Calculated properties

According to MACE-MPA-0 (machine-learned potential), SiO2 (P6322) (remark: without LO-TO splitting) has a highest Γ-point phonon frequency of 1225 cm⁻¹. In the lab, SiO2 (P42/mnm) shows a highest zone-centre phonon of 966.2 cm⁻¹ (Raman).
According to PBE+U, MgGdSn (Pnma) has a net spin moment of 2.55 μ_B/atom.
According to LDA, IrPdNi2Si4 (Pm) has an E_form of -0.64 eV atom⁻¹.
At the LDA level, SnO2 (Fd-3m) (remark: without LO-TO splitting) shows a highest Γ-point phonon frequency of 971 cm⁻¹. Experiment gives SnO2 (rutile, P42/mnm) a highest zone-centre phonon of 777 cm⁻¹ (single crystal, B2g mode).
At the PBEsol level, Sb (Im-3m) shows a bulk modulus of 71 GPa. In experiments on Sb (R-3m), the bulk modulus is 38.3 GPa (measurement temperature between 1 and 300 K).
At the PBE+D2 level, SnZnTe2 (P-6m2) shows a volume per atom of 36.1 Å³ per atom.
At the PBEsol level, Sr2MgWO6 (I4/m) (+1% (001) biaxial strain) shows a volume per atom of 12.5 Å³ per atom.
According to PBEsol, Al2PAs (R3m) (+3.6% (0001) biaxial strain) has a volume per atom of 22.8 Å³ per atom.
At the GFN1-xTB (tight binding) level, GeSi4 (Cm) (+1% (100) biaxial strain, out-of-plane dimension fixed) shows a strain energy per atom of 2.622 meV per atom and a mean in-plane normal stress in the tension-positive convention of 1.827 GPa.
At the rev-vdW-DF2 level, 1T-TiSSe (P3m1) shows a bulk modulus of 38 GPa.
According to PBEsol, HfSiC2 (P6_3mc) has a hole effective mass (harmonic mean over directions) of 0.404 m_0.
At the SevenNet-0 (machine-learned potential) level, half-Heusler ZrCoAs shows a polycrystalline shear modulus in the Voigt-Reuss-Hill approximation of 37.51 GPa, a Hill-averaged Young's modulus of 103.5 GPa, an elastic constant C11 of 205.9 GPa, an elastic constant C12 of 112.7 GPa, an elastic constant C44 of 32.44 GPa and a ν (Hill average) of 0.380.
At the PBE level, In2PSb (P3m1) (at 3 GPa) shows a DOS within ~0.2 eV of E_F of 0.059 states/eV per atom.
According to HSE06@PBE, CdPbS2 (R3m) (at the lattice parameters of CdHgS2) has a computed minimum direct energy gap of 2.221 eV.
According to PBE, ferroelectric LiNbO3 (R3c) (remark: doubtful: it includes the strain energy of another functional's geometry) has an E_form of -2.59 eV atom⁻¹. In experiments on it, the formation enthalpy is -1365.2 kJ/mol, or -2.8299 eV/atom (hexagonal, 298 K).
At the SevenNet-0 (machine-learned potential) level, Ga4Al2N5Sb (P3m1) shows a lowest optical-branch frequency at the BZ center (negative for an imaginary mode) of 23.44 cm⁻¹.